First-principles data

When PdAg2Cu3Sn6 (P3m1) is calculated with AM05, the cell volume per atom is 19.8 Å³ per atom. When unstrained NbTe4 (P4/mcc) is measured, the band gap is 0 eV (metallic, no gap). We ran HSE06 on niobium tetratelluride (No. 124) (+0.75% equibiaxial strain in (100)) and found that its theoretical E_gap is 0.00 eV. When Ga4Nb3Ti (No. 25) (+3% equibiaxial strain in (001)) is calculated with r2SCAN, the density of states N(E) averaged over approximately EF ± 0.2 eV is 0.446 states/eV per atom, the strain energy is 26.17 meV per atom and the direction-averaged in-plane stress σip (positive for tension) is 8.081 GPa. We ran LDA on MnCdOS (No. 59) (90° spin spiral) and found that its magnetic moment is 0.00 μB/atom. We ran PBEsol on Ga2CuPSe2 (No. 119) and found that its bulk modulus B0 is 75 GPa. We ran HSE06 on Sn4PdNiOs2Ta4 (No. 82) (ε_biax = +3% in the (001) plane, all other strains zero) and found that its theoretical smallest direct gap is 1.294 eV, its strain energy is 40.70 meV per atom and its direction-averaged in-plane stress σip (positive for tension) is 10.49 GPa. We ran BEEF-vdW on WTa6Si (No. 200) and found that its cell volume per atom is 17.5 Å³ per atom. When Cu5Ir (No. 155) is calculated with PET-OMat-S (machine-learned potential), the G_VRH is 54.04 GPa, the Hill Young's modulus EH is 146.6 GPa, the elastic modulus C11 is 254.2 GPa, the elastic modulus C12 is 146.9 GPa, the elastic modulus C13 is 109.0 GPa and the elastic modulus C33 is 286.9 GPa. Experiment gives unstrained FeS2 (Pnnm) a volume of 13.61 Å³/atom (diffraction). When marcasite iron disulfide (No. 58) ([010] axis strained uniaxially by +2.4%) is calculated with PBEsol, the cell volume per atom is 13.2 Å³ per atom. Experiment gives unstrained Sn3Pd (Cmce) a volume of 22.45 Å³/atom (diffraction). When Sn3Pd (No. 64) (+3% equibiaxial strain in (100)) is calculated with PBEsol, the cell volume per atom is 23.1 Å³ per atom. We ran r²SCAN+rVV10 on Ta5WCo4 (P4/mmm) and found that its formation energy is 0.02 eV atom⁻¹. We ran AM05+SOC on MgMnSi (P4/nmm) (-1.2% uniaxial strain along [001]) and found that its density of states N(E) averaged over approximately EF ± 0.2 eV is 0.529 states/eV per atom, its highest spin moment of any atom is 1.764 Bohr magnetons and its maximum absolute site-resolved orbital moment m_orb is 0.026 Bohr magnetons.